First-principles data

| compound | symmetry | system | lab value | theory | remark | result |
|---|---|---|---|---|---|---|
| InN2Sc | R-3m | Ti substituting for In, +1.6% biaxial strain in the (0001) plane (cubic {111}), 1 in 7 substituted | - | DFT-PBEsol | - | a-axis lattice constant 3.300 Å; c 15.28 Å; average distance from the dopant site to its 6 nearest neighbors 2.203 Å; relative change in volume per atom -0.857 % |
| Ni3Ru3ScZr | P-4m2 | Fe substituting for Ru (next to 4 Ni, 4 Ru and 4 Zr), Fe doping level: 8.33% | - | DFT-PBEsol | - | a-axis lattice constant 3.831 Å; c 7.403 Å; average distance from the dopant site to its 12 nearest neighbors 2.677 Å; relative change in volume per atom -0.534 % |
| HgMgS2 | P-4m2 | - | - | DFT (LDA) | - | electron effective mass 0.13 m0 |
| CMo2NTi2 | I-4m2 | - | - | PET-OMat-S (machine-learned potential) | - | lowest optical-branch frequency at the BZ center (negative for an imaginary mode) 117.1 1/cm |
| α-As2Te3 | C2/m | - | band gap 1.0 eV (monoclinic, 0 K) | HSE06@PBE | - | calculated Eg 0.78 eV |
| AgInLi2 | F-43m | - | - | DFT-r2SCAN | - | density of states within about 0.2 eV of the Fermi energy 0.304 states/eV per atom; Fermi velocity averaged over the Fermi surface 10.90 10⁵ m/s |
| 1T-TiS2 | P-3m1 | neutral S interstitial, under +1.5% of biaxial strain in the (0001) plane, 27-atom cell | - | GFN1-xTB (tight binding) | doubtful: the average over energy may be far from the value at the Fermi level itself, and can even change the other way | density of states within about 0.4 eV of the Fermi energy 0.611 states/eV per atom |
| PtNiGe2 | P21/m | (010) surface, 5.4 Å film | - | DFT-PBE | doubtful: it includes the strain energy of another functional's geometry | E_surf 1.25 J m-2 |
| BrFNa2 | P4/mmm | - | - | HSE06@PBE | - | calculated max. energy gap near EF 5.852 eV; calculated ε(lowest unoccupied) − ε(highest occupied) 5.852 eV |
| AlInN7Sc5 | Cm | neutral O at an interstitial site, vs. pure elements, 28 atoms/cell | - | DFT-r2SCAN | doubtful: it includes the strain energy of another functional's geometry | E_f 0.24 eV |
| CoCu(11-20) surface | P-6m2 | 4.9 Å thick film | - | DFT-PBE | doubtful: it includes the strain energy of another functional's geometry | E_surf 2.49 J m-2 |
| 15R-ZnS | R3m | (11-20) surface, 7.7 Å film | ZnS (phase not stated): ionisation energy 7.5 eV | DFT-PBE | - | VBM depth below vacuum 6.17 eV |
| monoclinic Ga2O3 | - | Hg substituting for Ga (4-fold site), Hg doping level: 25% | - | DFT-PBEsol | - | cell spin magnetic moment 0.996 μB; maximum spin magnetic moment on a single atom 0.406 μB |
| Sn(001) surface | Cmce | 9.7 Å thick film | Sn (I41/amd): work function 4.43 eV (contact potential difference) | DFT-PBE | - | work function 3.99 eV |
| Ca2NH | P-3m1 | (10-10) surface, 6.0 Å film | - | vdW-DF-C09 | - | VBM depth below vacuum 3.28 eV |
| Al2Cu3(001) surface | C2/m | 10.3 Å thick film | - | DFT (LDA) | - | density of states within about 0.2 eV of the Fermi energy 0.317 states/eV per atom |
| AlGa2N4Sc | P-42m | - | - | SCAN | - | calculated max. energy gap near EF 2.950 eV; calculated ε(lowest unoccupied) − ε(highest occupied) 2.950 eV |
| GeO4Zr | - | (001) surface slab, thickness ≈ 11 Å, Se substituted for the outermost O | - | DFT-PBEsol | - | electron affinity χ 4.62 eV |
| MgSiO3 | C2/m | - | MgSiO3 (Pbca): volume 10.39 Å³/atom (diffraction) | DFT-PBEsol | - | volume per atom 9.2 Å^3/atom |
| Li2TaNbO6 | Fm-3m | - | - | DFT-PBEsol | doubtful | directional harmonic mean hole mass ⟨1/mh*⟩⁻¹ 1.629 m0 |
| AsNb3P3Ta | Pmm2 | neutral Nb vacancy (next to 4 As and 2 P), vs. pure elements, 32 atoms/cell | - | DFT-PBE | doubtful: it includes the strain energy of another functional's geometry | E_f 3.33 eV |
| AsIn3PSb | Cm | - | - | DFT-r2SCAN | - | minimum interatomic distance 2.563 Å |
| merenskyite (PdTe2) | - | (10-10)-oriented surface, 7.1 Å thick film | - | rev-vdW-DF2 | - | work function 5.00 eV |
| SbScSeTe2 | R3m | - | - | PET-OMat-S+D3(BJ) (machine-learned potential) | - | ΔHf -0.80 eV per atom |
| N2NbTa | Imm2 | neutral Nb vacancy, simulation box of 32 atoms | - | DFT-r2SCAN | - | density of states within about 0.4 eV of the Fermi energy 0.188 states/eV per atom |
| C2GePb3 | P3m1 | B substituting for C (site 2 of 2), B doping level: 25% | - | DFT-r2SCAN | - | density of states within about 0.4 eV of the Fermi energy 0.218 states/eV per atom |
| rock-salt NZr(001) surface | Fm-3m | 9.1 Å thick film | - | PET-MAD-S 1.6 (machine-learned potential) | - | E_surf 1.40 J m-2 |
| FeIn2S4 | I41/amd | Cl substituting for S, 1 in 16 | - | DFT-PBEsol | - | ΔE_sub -0.44 eV |
| CaHfO2F2 | R3m | (11-20) surface, 5.5 Å film | - | DFT-PBE | - | VBM depth below vacuum 6.93 eV |
| AgCuInPd(11-20) surface | P3m1 | 6.1 Å thick film | - | DFT-PBE | - | average distance from each atom to its closest neighbor 2.602 Å; slab thickness d between the centres of the outermost atoms 5.027 Å; minimum interatomic distance 2.481 Å |
| L10 PdPt | - | neutral Pd vacancy, simulation box of 32 atoms | - | DFT-PBE | - | density of states within about 0.4 eV of the Fermi energy 1.479 states/eV per atom |
| AgAuNb2Sc2 | Cm | - | - | DFT-PBE | - | density of states within about 0.2 eV of the Fermi energy 0.784 states/eV per atom; Hill-averaged shear modulus GH 39.28 GPa; modulus of elasticity (Hill average) 105.3 GPa |